Computed values

Crystal & Space group & Case & Functional & Remark & Result & lab value \\
\hline
monoclinic ordered Ta₀.₅Nb₀.₅Al₃ & C2/m & (0 1 0) slab, 5.7 Å slab & r2SCAN & doubtful: it includes the strain energy of another functional's geometry & surface formation energy 2.18 J/m² & - \\
CaSnO3 & R-3 & (0001) surface, 15.2 Å film & PBEsol & - & ⟨dNN⟩ 2.103 Å; separation of the film's two opposite outermost atomic planes 13.70 Å; min. internuclear distance 2.048 Å & - \\
monoclinic TaW₅ & P2/m & - & LDA & - & cell volume per atom 15.7 Å3/atom & - \\
monoclinic PdAuSn₈ & C2 & neutral Sn vacancy (VSn) (site 1 of 2), 30-atom supercell & PBE & - & average DOS within approximately ±0.4 eV of the Fermi level 0.448 states/eV per atom & - \\
trigonal Ga₂NAs & P3m1 & Ge replacing As (GeAs) (site 1 of 2), x_Ge = 25% & PBE & - & calculated energy gap between occupied and unoccupied states 0.000 eV & - \\
orthorhombic SnSi₂CGe₂ & Imm2 & - & PET-MAD-S 1.6 (machine-learned potential) & - & polycrystalline shear modulus in the Voigt-Reuss-Hill approximation 61.09 GPa; polycrystalline Young's modulus (Hill) 150.1 GPa; Poisson's ratio (Voigt–Reuss–Hill average) 0.229; empirically predicted hardness HV 9.225 GPa; polycrystalline longitudinal elastic wave velocity vl 5.992 km/s; transverse acoustic velocity vT in polycrystalline form 3.555 km/s & - \\
rhombohedral ScNbC₂ & R3̄m & neutral Sc vacancy (VSc), in-plane biaxial strain of +1%, (0001) orientation (pseudocubic {111}), 28-atom simulation cell, elemental phases as reference & PBE & doubtful: it includes the strain energy of another functional's geometry & E_f 7.62 eV & - \\
HfZrTi6N8 & Amm2 & - & SevenNet-0 (machine-learned potential) & - & polycrystalline shear modulus in the Voigt-Reuss-Hill approximation 124.1 GPa; polycrystalline Young's modulus (Hill) 323.3 GPa; maximum zone-centre vibrational frequency of the computational cell 605.7 1/cm; mixing enthalpy with respect to Cmmm ZrTi₃N₄ and Cmmm HfTi₃N₄ -0.648 meV/atom; Poisson's ratio (Voigt–Reuss–Hill average) 0.303; polycrystalline longitudinal elastic wave velocity vl 8.061 km/s & - \\
monoclinic ordered BiSbSe₁.₅Te₁.₅ & Cm & two-dimensional structure, 1 layer thick & LDA & doubtful & valence band maximum below the vacuum level 5.64 eV & - \\
ZrSn2S3Se3 & Cm & sheet, 1 layer & r2SCAN+D3(BJ) & - & cleavage energy 0.29 J/m² & - \\
cubic ordered Na₀.₂₅Li₀.₇₅I & Pm3̄m & - & PBEsol & - & electron effective mass m* 0.29 m0 & - \\
cubic ScLiSn & F4̄3m & Cd replacing Li (CdLi), 1 in every 8 substituted & PET-OMAD-S (machine-learned potential) & - & substitution energy 0.25 eV & - \\
trigonal Sn₃CGe₂ & P3m1 & (112̄0) slab, 4.1 Å slab & LDA & - & electron affinity (EA) 4.48 eV & - \\
galaxite (MnAl₂O₄) & - & neutral Al vacancy (VAl), 28-atom supercell & LDA+U & doubtful & total spin moment ms of the cell 0.002 Bohr magnetons; largest on-site spin moment 4.144 Bohr magnetons & - \\
orthorhombic ordered Ga₀.₂Al₀.₈As & Imm2 & - & PET-OMat-S (machine-learned potential) & without LO-TO splitting & highest optical phonon frequency at Γ 356 1/cm & - \\
ZrTaNb2N4 & P-6m2 & neutral Zr vacancy, 32-atom cell, from the pure elements & MACE-MPA-0 (machine-learned potential) & - & E_f 2.14 eV & - \\
orthorhombic ordered Ge₀.₂₅Si₀.₇₅O₂ & Immm & - & HSE06@PBE & - & calculated smallest direct gap 5.869 eV & - \\
Na3PaF8 & I4/mmm & O substituting for F, 6.25% O & PBEsol & - & lattice parameter a 5.451 Å; c-axis lattice parameter 10.99 Å; doped-site bond distance d_avg, averaged over the 7 nearest neighbours 2.436 Å; volume change per atom 1.013 % & - \\
orthorhombic K₂SnTe₃ & Cmce & (0 0 1) slab, 4.4 Å slab & PBE & - & surface formation energy 0.14 J/m² & - \\
half-Heusler TaFeSb & - & (1 1 0) slab, 10.4 Å slab & LAK & - & calculated band-gap energy 0.00 eV & bulk TaFeSb (F-43m): band gap = 0.53 eV (room-temperature FTIR reflectance) \\
rhombohedral CdMgZn₄O₆ & R3 & - & PBE+D3 & doubtful: it includes the strain energy of another functional's geometry & mixing enthalpy with respect to R3 CdZn₅O₆ and R3 CdMg₅O₆ 0.044 meV/atom & - \\
HfSiO4 & I41/amd & - & HSEsol & - & calculated band-gap energy 7.18 eV & HfSiO4 (amorphous): band gap = 6.0 eV \\
C40 TaSi₂ & P6₂22 & (0001) slab, 11.0 Å slab & PBEsol & - & workfunction 4.27 eV & TaSi2 (P6222): work function = 4.71 eV (298 K) \\
Pt & Fm-3m & (001) surface, 3.9 Å film & LDA & - & workfunction 6.08 eV & Pt (Fm-3m): work function = 5.32 eV (Richardson plot, thermionic emission) \\
Ga4Al3BN4As4 & P3m1 & - & PET-OMat-S (machine-learned potential) & - & polycrystalline shear modulus in the Voigt-Reuss-Hill approximation 52.02 GPa; polycrystalline Young's modulus (Hill) 131.9 GPa; C11 154.2 GPa; C12 61.23 GPa; C13 52.77 GPa; C33 217.6 GPa & - \\
hexagonal WO₃ & P6/mmm & - & r2SCAN & - & formation energy from the elements -2.27 eV/atom & WO3 (monoclinic, P21/c): formation enthalpy = -842.7 kJ/mol (298 K) \\
orthorhombic Fe₃Ni & Cmmm & (0 1 0) slab, 7.8 Å slab & PBEsol & - & surface formation energy 2.61 J/m² & - \\
pyrite-type RhSe₂ & Pa3̄ & Sb replacing Se (SbSe), x_Sb = 6.25% & PBEsol & - & average DOS within approximately ±0.4 eV of the Fermi level 0.615 states/eV per atom & - \\
sphalerite-type CdSe & - & (1 1 0) slab, 13.1 Å slab & r2SCAN & - & electron affinity (EA) 4.48 eV & CdSe (wurtzite, P63mc): electron affinity = 4.95 eV (300 K) \\
monoclinic GaBAl₂As₂Sb₂ & Cm & - & PBE0@PBE & - & calculated smallest direct gap 1.473 eV & - \\
Ti2InN3 & P-3m1 & (10-10) surface, 10.6 Å film & PBE & - & average DOS within approximately ±0.2 eV of the Fermi level 0.306 states/eV per atom & - \\
TiGeSi & C2/c & (001) surface, 8.6 Å film & r2SCAN & doubtful: it includes the strain energy of another functional's geometry & surface formation energy 1.79 J/m² & - \\